First-principles data

| Formula | Symmetry | System | Method | Remark | Result | experiment |
|---|---|---|---|---|---|---|
| ScGeTe4 | Cmc21 | - | r2SCAN+rVV10 | - | modulus of elasticity in shear 15 GPa; Young's modulus 38 GPa | - |
| Zr6ON | R32 | - | r2SCAN, with independent particles | - | extinction coefficient k of the film at 365 nm 2.47; n_film(365 nm) 2.16 | - |
| GaTa₄Te₄Se₄ | F4̄3m | - | r2SCAN+rVV10 | - | atomic volume 24.9 Å³/atom | volume = 24.51 Å³/atom (295 K, diffraction) |
| RbNaMg₃O₄ | Cm | - | ensemble Monte Carlo (on r2SCAN's valleys corrected by HSE06) | still rising where the simulation ends | peak electron drift velocity at 600 K 1.545 10⁷ cm/s | - |
| Sc₂GeTe₄(100) slab | C2/m | - | DFT-r2SCAN | - | surface energy σ 0.15 J m-2 | - |
| orthorhombic MgSiN₂ | - | temperature: 300, grain: 1000 | Boltzmann equation in PET-MAD, on a structure that the potential relaxed and DFT didn't | - | average phonon thermal conductivity at room temperature from Boltzmann transport with an ML potential 50.21 W/mK; κL along the highest-κL direction (BTE, MLIP, 300 K) 51.77 W/mK; lattice thermal conductivity along the least conductive direction at room temperature (BTE, machine-learned potential) 47.49 W/mK; lattice thermal conductivity anisotropy ratio κ_max/κ_min at room temperature (BTE, machine-learned potential) 1.09; orientation-averaged phonon thermal conductivity at room temperature excluding phonon-isotope scattering (BTE with MLIP force constants) 52.30 W/mK; mean relative phonon linewidth at room temperature (BTE, machine-learning potential) 0.46 % | thermal conductivity = 23 W/(m K) (polycrystal, 300 K) |
| Zr3SnO8 | P-43m | (211) surface | r2SCAN+rVV10 | - | surface energy σ 1.63 J m-2 | - |
| Cd₂Sn₂Bi₃P | C2 | temperature: 300 | Boltzmann equation in PET-MAD, on a structure that the potential relaxed and DFT didn't | without scattering by electrons; metallic, and in good metals electrons carry most of the heat; the lattice part leaves out scattering by electrons, so may be too high | lattice contribution to the thermal conductivity along b at room temperature (Boltzmann transport, ML interatomic potential) 1.82 W/mK; lattice thermal conductivity along the c axis at room temperature (BTE, MLIP) 1.58 W/mK | - |
| Hf₆CN₅ | C2/m | - | r2SCAN, with independent particles | - | extinction coefficient k of the film at 248 nm 0.78; n_film(248 nm) 2.63 | - |
| urea (CH₄ON₂) | - | - | r2SCAN+rVV10 | - | heat of formation -0.57 eV/atom | formation enthalpy = -333.4 kJ/mol (298.15 K, oxygen-bomb combustion calorimetry) |
| Y₄Al₂O(001) slab | I4/mmm | - | DFT-r2SCAN | - | workfunction 3.06 eV | - |
| MgGa₂SiN₄ | I4̄2m | - | PBEsol, with HSE06's band energies | - | μ(m*_DOS/m0)^(3/2) for electrons 110 cm2/V·s; electron mobility μe in the [001] direction 620 cm2/V·s | - |